Calculated properties

AgCuMo₈ [No. 2]
functional: r²SCAN+SOC
density of electronic states g(E) within roughly 0.4 eV on either side of the Fermi level: 0.847 states/eV per atom

Al₆InN₇ [No. 160]
functional: PET-OMat-S+D3(BJ) (machine-learned potential)
elastic constant C44: 99.96 GPa
VRH Poisson's ratio: 0.246
empirical Vickers hardness estimate: 17.09 GPa
polycrystalline longitudinal elastic wave velocity vl: 9.173 km/s
polycrystalline shear wave velocity: 5.322 km/s
Debye temperature derived from elastic moduli: 787.7 K

BeCaHP [No. 156]
functional: DFT-PBEsol
elastic constant C13: 30.47 GPa
elastic constant C33: 105.8 GPa
elastic constant C44: 63.13 GPa
VRH Poisson's ratio: 0.173
polycrystalline longitudinal elastic wave velocity vl: 7.837 km/s
polycrystalline shear wave velocity: 4.929 km/s

Nb₄Rh₄SbSn₃ [No. 215]
functional: HSE03
density of electronic states g(E) within roughly 0.4 eV on either side of the Fermi level: 0.768 states/eV per atom

BiCdFSr [No. 129], uniaxial [110] strain of +2%, laterally clamped
functional: hybrid DFT (HSE06)
remark: without LO-TO splitting
maximum zone-center phonon frequency (no LO-TO splitting): 211 cm-1

Al₅As₄P [No. 160]
functional: PET-OMAD-S+D3(BJ) (machine-learned potential)
elastic constant C44: 32.60 GPa
VRH Poisson's ratio: 0.288
empirical Vickers hardness estimate: 5.627 GPa
polycrystalline longitudinal elastic wave velocity vl: 5.938 km/s
polycrystalline shear wave velocity: 3.239 km/s
Debye temperature derived from elastic moduli: 385.2 K

LuScInF7 [Amm2]
functional: HISS
calculated minimum direct band gap: 5.859 eV

Ba₂Br₆KNa [No. 146]
functional: DFT-PBEsol
bulk modulus B0: 15 GPa

NbSi₂ [No. 63]
functional: DFT (LDA)
cell volume per atom: 14.6 Å3/atom
expt.: NbSi2 (P6222): volume 14.60 Å³/atom (diffraction)

famatinite Cu3SbS4 [I-42m], -2% uniaxial strain along [100]
functional: r²SCAN+D3(BJ)+SOC
density of electronic states g(E) within roughly 0.2 eV on either side of the Fermi level: 0.126 states/eV per atom
E_strain: 1.212 meV/atom
uniaxial stress (tension positive): -1.002 GPa

Ga₂STe₂ [No. 9]
functional: PET-OMat-S (machine-learned potential)
bulk modulus B0: 19 GPa

AlLa₂Mg [No. 225], at the lattice parameters of MgY₂Al
functional: MS2
density of electronic states g(E) within roughly 0.2 eV on either side of the Fermi level: 0.684 states/eV per atom
⟨vF⟩: 3.484 10⁵ m/s